First-principles data

MgHg₂STe₂ (space group #8) by HLE16 (remark: doubtful) → directionally averaged hole effective mass (harmonic mean) 0.293 m₀
Heusler Co₂FeSi by LDA → E_f -0.39 eV atom⁻¹ [experiment: formation enthalpy = -154 kJ/mol, or -0.398 eV/atom (powder, 298 K, high-temperature direct synthesis calorimetry)]